DFT results

crystal & space group & system & method & theoretical direct gap E_g,dir [eV] & experiment \\
\hline
Ga5AlN6 & P3m1 & -2.4% biaxial strain in the (10-10) plane & HSE06@PBE & 3.394 & - \\
BaCaF4 & P4/mmm & +2% (001) biaxial strain & PBE & 6.280 & - \\
AlInGa6P2As6 & Cm & [100]–[010] shear strain: +0.75% & HSE06@PBE & 1.471 & - \\
InGa3P4 & P3m1 & in the InGa3As4 lattice & HSE03 & 1.008 & - \\
Ba2ZrTiO6 & P4/mmm & - & r2SCAN & 2.393 & - \\
ZrSi3O8 & P2/m & - & PBE & 1.331 & - \\
Cd2SSe & Cm & - & LDA & 0.615 & - \\
Ag2Na2Cl3Br & Pmm2 & - & PBE & 2.283 & - \\
SiGe3 & Cm & - & PBEsol & 0.388 & - \\
ilmenite-type MgSnO3 & - & - & PBE0@PBE & 5.513 & - \\
GeSnO2 & Imma & - & HSE06 & 2.890 & - \\
rhombohedral LaAlO3 & R-3c & +1% (11-20) biaxial strain & PBE+D3(BJ) & 3.545 & unstrained LaAlO3 (R-3c): band gap = 5.6 eV (single crystal, optical measurement) \\
MgCdSnGeO6 & R3 & -2% strain applied along the [1-100] axis & r2SCAN & 2.320 & - \\
TiSiC2 & R3m & - & PBEsol & 1.356 & - \\
GeTiO4 & Pmn21 & on the lattice of GeSiO4 & GLLB-SC & 4.438 & - \\
TaNbO5 & Pmc21 & - & GLLB-SC & 5.117 & - \\
Ca3P2 & P-3m1 & -1% strain applied along the [11-20] axis & PBE0 & 3.213 & - \\
Al3As2Sb & I-4m2 & -0.75% strain applied along the [001] axis & r2SCAN+D3(BJ) & 1.633 & - \\
NaZn2Ta3O10 & P4/mmm & - & PBE & 0.656 & - \\
InAlPAs & P3m1 & - & GW (G0W0 from PBE) & 1.964 & - \\
Y2HgZrO6 & P21/c & - & HSE06@PBE & 3.910 & - \\
CdI2-type MgI2 & - & - & PBE+D3(BJ) & 3.756 & - \\
Sr2ZnMoO6 & Fm-3m & +1% strain applied along the [001] axis & PBE & 2.316 & - \\
GeO2 & P6422 & in the TiO2 lattice & B3LYP & 3.552 & unstrained GeO2 (rutile, P42/mnm): band gap = 4.6 eV (single crystal, spectroscopic ellipsometry) \\
PbFBr & P4/nmm & - & HSE06@PBE & 3.434 & - \\
ZrTiO4 & Pmma & +1.5% uniaxial strain along [010] & PBEsol & 2.136 & unstrained ZrTiO4 (alloy, Pbcn): band gap = 3.65 eV (diffuse reflectance at room temperature) \\
rock salt GaN & Fm-3m & +0.8% strain applied along the [111] axis & HSE06@PBE & 3.315 & unstrained GaN (wurtzite, P63mc): band gap = 3.4 eV (optical) \\
3C-SiC & F-43m & at 10 GPa & B3PW91 & 6.416 & SiC (cubic, F-43m) at ambient pressure: smallest direct gap = 6.0 eV (300 K) \\
GeSi2N4 & Cc & +1% (001) biaxial strain & HSE06@PBE & 4.776 & - \\
GaB2N3 & Imm2 & +0.8% (001) biaxial strain & LDA & 3.124 & - \\
zinc blende AlSb & - & - & B3PW91 & 2.469 & smallest direct gap = 2.2 eV \\
CO2 & C2221 & - & PBE0@PBE & 10.21 & - \\